DFT results

| Compound | Space group | Case | Method | Remark | Result | experimental value |
|---|---|---|---|---|---|---|
| dhcp cobalt (0001) | - | 9.9 Å slab | DFT (PBE) | - | density of states within about 0.2 eV of the Fermi energy 1.056 states/eV per atom; near-E$_{F}$ spin polarization -71.99 %; largest on-site spin moment 1.760 Bohr magnetons | - |
| NiO | Fm-3m | Al substituting for Ni, 25% Al | r²SCAN+rVV10 | not the ground state; doubtful | total spin moment m$_{s}$ of the cell 5.056 Bohr magnetons; largest on-site spin moment 1.453 Bohr magnetons | - |
| SSeSi | No. 156 | two-dimensional crystal, 5-layer stack | r²SCAN+D3(BJ) | doubtful | ionization energy 6.23 eV | - |
| protactinium antimonide (Pa$_{3}$Sb$_{4}$) | No. 220 | $\mathrm{V_{Sb}}^{×}$, supercell of 28 atoms | DFT (r2SCAN) | - | mean outward NN displacement Δr around the defect 0.036 Å; largest host-atom relaxation distance 0.340 Å | - |
| ordered Ga$_{0.5}$Al$_{0.5}$P (100) | No. 115 | 17.5 Å slab | PBEsol+D3 | doubtful: it includes the strain energy of another functional's geometry | surface energy σ 1.10 J/m^2 | - |
| AlB3P2Sb2 | Cmm2 | Si substituting for B (next to 2 P and 2 Sb), 1 in 12 | DFT (r2SCAN) | - | lattice parameter a 7.368 Å; cell parameter along the b axis 7.351 Å; cell parameter along the c axis 5.170 Å; avg. dopant–NN distance (4 neighbors) 2.468 Å; change in average atomic volume 2.647 % | - |
| tin (100) | No. 74 | 14.4 Å slab | DFT (PBEsol) | doubtful: the k-mesh, or the interpolation on it, may be too coarse | density of states within about 0.2 eV of the Fermi energy 0.628 states/eV per atom | - |
| PdSn$_{4}$ intermetallic | No. 68 | - | PET-OMat-S (machine-learned potential) | - | ΔH$_{f}$ -0.24 eV per atom | formation enthalpy = -135 kJ/mol |
| nickel monoaluminide (001) | No. 198 | 11.6 Å slab | DFT (r2SCAN) | - | density of states within about 0.2 eV of the Fermi energy 0.313 states/eV per atom | - |
| zinc aluminum indium selenide (ZnAlInSe$_{4}$) | No. 82 | $\mathrm{Al_{In}}^{×}$, supercell of 35 atoms | DFT (r2SCAN) | - | mean outward NN displacement Δr around the defect -0.181 Å; largest host-atom relaxation distance 0.182 Å | - |
| boron arsenide | No. 194 | - | rev-vdW-DF2 | - | lattice parameter a 3.389 Å; cell parameter along the c axis 7.324 Å; mass density 3.909 g/cm^3; average nearest-neighbor distance 1.957 Å; average interlayer spacing 3.662 Å | BAs (zincblende, F-43m): density = 5.22 g/cm³ (300 K) |
| ordered Sc$_{0.6}$In$_{0.4}$N | No. 12 | $\mathrm{N_{i}}^{×}$, supercell of 30 atoms | hybrid DFT (HSE06) | - | theoretical gap between the highest occupied and lowest unoccupied levels 1.208 eV; total spin moment m$_{s}$ of the cell 1 Bohr magnetons; largest on-site spin moment 0.276 Bohr magnetons | - |
| Ta2C | I4/mcm | - | TPSS | - | density of states within about 0.4 eV of the Fermi energy 0.460 states/eV per atom | - |
| molybdenum rhenium sulfide (MoReS$_{4}$) | No. 6 | two-dimensional crystal, 1L | vdW-DF-cx | - | E$_{vac}$ − E$_{F}$ 4.49 eV | - |
| ordered Si$_{0.5}$Ge$_{0.5}$ | No. 8 | $\mathrm{Co_{Si}}$ (site 4 of 6), x_Co = 8.33% | DFT (PBE) | doubtful | total spin moment m$_{s}$ of the cell 0.926 Bohr magnetons; largest on-site spin moment 0.634 Bohr magnetons | - |
| ordered Hf$_{0.5}$Ti$_{0.5}$O$_{2}$ | No. 109 | - | MACE-MPA-0 (machine-learned potential) | - | ΔH$_{f}$ -3.42 eV per atom | HfTiO4 (orthorhombic alpha-PbO2 type, disordered, Pbcn): formation enthalpy = -2034 kJ/mol (powder, 298 K, oxide-melt solution calorimetry with tabulated oxide enthalpies) |
| ordered SnS$_{0.5}$Se$_{1.5}$ | No. 6 | two-dimensional crystal, 2-layer stack | PBE+D3(BJ) | - | hole conductivity effective mass (directional harmonic mean) 0.399 m0 | - |
| Cr2S3 | R-3 | neutral Cr vacancy (site 3 of 3), 30-atom cell | DFT (PBEsol) | - | mean outward NN displacement Δr around the defect -0.015 Å; largest host-atom relaxation distance 0.107 Å | - |
| orthorhombic palladium monogermanide | - | $\mathrm{Si_{Ge}}$, x_Si = 6.25% | DFT (PBE) | - | density of states within about 0.4 eV of the Fermi energy 0.288 states/eV per atom | - |
| tin zinc oxide (Sn$_{3}$ZnO$_{4}$) | No. 38 | - | PBE+D3(BJ) | - | lattice parameter a 3.970 Å; cell parameter along the b axis 7.454 Å; cell parameter along the c axis 9.420 Å; mass density 5.784 g/cm^3; average nearest-neighbor distance 2.114 Å; average interlayer spacing 4.710 Å | - |
| BaAu$_{5}$ intermetallic | No. 191 | $\mathrm{Ca_{Ba}}$, 1 in every 6 substituted | DFT (r2SCAN) | - | substitution energy 0.40 eV | - |
| IrTe2 | P-3m1 | Bi substituting for Te, 1 in 18 | PBE+D3(BJ) | - | lattice parameter a 3.910 Å; cell parameter along the c axis 5.398 Å; avg. dopant–NN distance (3 neighbors) 2.742 Å; change in average atomic volume 0.359 % | - |
| AuCuFe$_{2}$Bi$_{2}$ intermetallic | No. 115 | - | SevenNet-l3i5 (machine-learned potential) | - | volume per atom 17.7 Å3/atom | - |
| Hf2Zr2NbN5 | R3m | P substituting for N (next to 3 Hf and 3 Nb), 1 in 20 | AM05 | - | density of states within about 0.4 eV of the Fermi energy 0.323 states/eV per atom | - |